DFT results

| Compound | Symmetry | Functional | Result | expt. |
|---|---|---|---|---|
| SF4 | I-43m | r²SCAN+D4 | average volume per atom 15.2 Å^3/atom | - |
| UGeS | P4/nmm | DFT (r2SCAN) | maximum atomic magnetic moment μ_max 2.21 Bohr magnetons; μ0M 0.00 T; spin polarization ratio at the Fermi energy (absolute value) 0.0 %; ferromagnetic stabilization energy relative to the lowest competing magnetic order -12 meV per magnetic atom | ordered moment 1.26 μB (for U, 4 K, neutron powder diffraction) |
| CaSO4 | P-6m2, No. 187 | DFT (r2SCAN) | average volume per atom 14.3 Å^3/atom | CaSO4 (Cmcm): volume 12.72 Å³/atom (diffraction) |
| Ge3N4 | P-3m1 | DFT (r2SCAN) | density 5.79 g cm⁻³; energy above the convex hull of competing phases 84 meV per atom; atomisation energy per atom 4.48 eV atom⁻¹ | Ge3N4 (phase not stated): density 5.25 g/cm³ (300 K) |
| Co4BP | P-6, No. 174 | DFT (r2SCAN) | magnetic moment per atom 0.69 μ_B/atom | - |
| MoB2O6 | Pmn21 | DFT (r2SCAN) | calculated smallest valence-to-conduction band separation at the same k-point 3.60 eV | - |
| AuRbBr3 | C2/m, No. 12 | hybrid DFT (HSE06) | calculated Eg 1.10 eV | - |
| NaSbTeSe | P212121, No. 19 | r²SCAN+rVV10 | density 5.03 g cm⁻³; energy above the convex hull of competing phases 18 meV per atom; atomisation energy per atom 2.91 eV atom⁻¹ | - |